Computed values

According to r2SCAN meta-GGA, Sr3MgSi2O8 in C2/c has a cell volume per atom of 12.8 Å³/atom. When Sr3MgSi2O8 (P21/c) is measured, the volume is 12.78 Å³/atom (diffraction).
According to r2SCAN meta-GGA, CaSn2Sr2 in P4/mbm, #127 has a normalized volume derivative of the magnetic moment, (V/M)(dM/dV) of -0.17 and a K of 33.3 GPa.
According to r2SCAN+SOC, apatite-type FO12Pb5V3 has a magnitude of the valence-band spin splitting of 0.00 meV, a valence-band spin-splitting strength αv of 0.00 eV Å, a magnitude of the conduction-band spin splitting of 0.00 meV and a spin-splitting coefficient α for conduction electrons of 0.00 eV Å.
According to r2SCAN+rVV10, C7H13BF3N in P21/m, #11 has an average Bader charge of C of 0.13 e, an average Bader charge of H of 0.04 e, an average Bader charge of B of 2.46 e, an average Bader charge of N of -1.25 e and an average Bader charge of F of -0.86 e.